rock-salt silver monochloride, -1.5% uniaxial strain along [110] by HSE06@PBE → computed smallest direct gap 4.678 eV [experiment: unstrained AgCl (Fm-3m): smallest direct gap 5.1 eV (roughly, at an unstated temperature, from the absorption edge)]
rhombohedral BiSbSe2Te (R3m, rhombohedral) by PBE+D3(BJ) (remark: without LO-TO splitting) → top optical phonon 181 cm⁻¹ [experiment: highest zone-centre phonon 186.6 cm⁻¹ (5 K, polarised Raman scattering)]
cubic carbon (Fd-3m, cubic) by CHGNet 0.3.0 (machine-learned potential) (remark: doubtful: it includes the strain energy of another functional's geometry) → energy relative to the P63/mmc structure 96.22 meV/atom
hexagonal AgIn intermetallic (P-6m2, hexagonal) by PBE (remark: without LO-TO splitting) → top optical phonon 142 cm⁻¹
rhombohedral YAl3O6 (yttrium aluminum oxide) (R3, rhombohedral) by GW (G₀W₀@PBE) → computed smallest direct gap 7.290 eV
orthorhombic In3PAsSb (Imm2, orthorhombic), +0.75% biaxial strain in the (001) plane by PET-OMAD-S (machine-learned potential) → energy relative to the unstrained cell 0.616 meV/atom, mean in-plane stress, positive in tension 0.453 GPa
rhombohedral B2NP (R3m, rhombohedral), +2% biaxial strain in the (0001) plane by r²SCAN (remark: without LO-TO splitting) → top optical phonon 975 cm⁻¹
Bi2Se2Te, two-dimensional (2D) nanosheet, +0.75% biaxial strain in its plane by HSE06@PBE → computed smallest direct gap 1.745 eV
Se (Pm-3m) by AM05 → volume 21.5 Å³ per atom [experiment: Se (P21/c): volume 29.81 Å³/atom (299 K, diffraction)]
trigonal Mo3IrCuAl3 intermetallic (P3m1, trigonal), +2% biaxial strain in the (0001) plane by PBEsol → strain normal to the (0001) plane -1.195 %
monoclinic aluminium trichloride (C2/m, monoclinic), -1.2% biaxial strain in the (001) plane by PBE+D3(BJ) → mean electron mass 1.03 electron masses
NbMoSe3S (P3m1), -3% biaxial strain in the (0001) plane by GFN1-xTB (tight binding) (remark: doubtful: it relaxed to a cell whose proportions differ from the given one's by over 8%) → density of states at the Fermi level 0.866 states/eV per atom, energy relative to the unstrained cell 14.84 meV/atom, mean in-plane stress, positive in tension -4.611 GPa
stannous telluride, two-dimensional (2D) nanosheet by r²SCAN → computed band gap 1.03 eV
Sn5Ge7 (P3), +3.6% shear strain between [0001] and [11-20] by GFN1-xTB (tight binding) → energy relative to the unstrained cell 2.333 meV/atom, shear stress 0.737 GPa
orthorhombic Fe2CoPt intermetallic (Cmcm, orthorhombic) by PET-OMat-S (machine-learned potential) → bulk modulus 165 GPa
trigonal RuMo2Si6 (ruthenium molybdenum silicide) (P-3m1, trigonal) by r²SCAN → density 5.562 g/cm³, mean distance to the nearest neighbour 2.458 Å, lattice constant a 3.660 Å, lattice constant c 11.87 Å, mean distance from the Mo site to its 8 nearest neighbours 2.591 Å
Sn5S2SeTe2 (I4mm) by MS2 → computed band gap 0.20 eV
Ga4Al2Sb2PN3 (Pm), +0.8% uniaxial strain along [001] by LDA → density of states within about 0.4 eV of the Fermi level 0.222 states/eV per atom
LaCu2Si2 (I4/mmm), +4.5% uniaxial strain along [110] by PBE → density of states within about 0.2 eV of the Fermi level 0.299 states/eV per atom
tetragonal zinc aluminum selenide (I-42m, tetragonal) by PBE → volume 24.7 Å³ per atom [experiment: ZnAl2Se4 (I-4): volume 23.58 Å³/atom (diffraction)]
cubic CdZnSc4O8 (cadmium zinc scandium oxide) (F-43m, cubic) by PBEsol (remark: without LO-TO splitting) → top optical phonon 648 cm⁻¹
cubic ScNaSn intermetallic (F-43m, cubic) by PET-MAD-S 1.6 (machine-learned potential) (remark: without LO-TO splitting) → top optical phonon 255 cm⁻¹
tetragonal ErSbO4 (I-4m2, tetragonal) by PET-OMat-S (machine-learned potential) → elastic constant C44 35.28 GPa, Poisson's ratio (Hill average) 0.342, longitudinal speed of sound in a polycrystal 5.650 km/s, transverse speed of sound in a polycrystal 2.767 km/s, elastic Debye temperature 374.8 K
tetragonal InGa3Tl2P6 (indium gallium thallium phosphide) (P-4m2, tetragonal) by PBE → mean electron mass 0.04 electron masses
NiO (Fm-3m), +2% biaxial strain in the (001) plane, other dimensions held by PBEsol (remark: not the ground state) → density of states within about 0.2 eV of the Fermi level 0.832 states/eV per atom, mean Fermi velocity 3.389 10⁵ m/s, spin polarisation near the Fermi level -16.07 %, largest spin moment on one atom 1.127 μB, energy relative to the unstrained cell 8.182 meV/atom, mean in-plane stress, positive in tension 7.179 GPa [experiment: unstrained NiO (rock salt, Fm-3m): ordered moment 2 μB (for Ni)]
NiBr2 (R-3m) by r2SCAN0 → largest spin moment on one atom 1.659 μB [experiment: ordered moment 2 μB (CdCl2 type, for Ni)]
trigonal ZrSSe (P3m1, trigonal) by HSE06 → computed smallest direct gap 2.010 eV
monoclinic ZrGeSiO6 (P2, monoclinic) by HSE06@PBE → computed band gap 6.39 eV
cubic gallium(III) antimonide (F-43m, cubic), on the lattice of InSb by PBE → shear modulus (Hill average) 19.45 GPa, Young's modulus (Hill average) 40.02 GPa, elastic constant C11 36.68 GPa, elastic constant C12 2.90 GPa, elastic constant C44 21.37 GPa, transverse speed of sound in a polycrystal 2.114 km/s [experiment: unstrained GaSb (cubic, F-43m): Young's modulus 76 GPa (298 K); unstrained GaSb (phase not stated): shear modulus 34.2 GPa (isotropic average)]
cubic LiZrPt2 intermetallic (Fm-3m, cubic), at 2 GPa by PBEsol → density of states within about 0.2 eV of the Fermi level 0.470 states/eV per atom, mean Fermi velocity 7.546 10⁵ m/s
trigonal GeBi2Sb2Se7 (P3m1, trigonal), +1.5% shear strain between [1-100] and [0001] by PBE0@PBE (remark: doubtful: the step to a band edge, which was taken from another method's bands, may not hold here) → computed band gap 0.74 eV
PbP (lead phosphide), two-dimensional (2D) nanosheet by r2SCAN+D3(BJ) → ionization potential 5.55 eV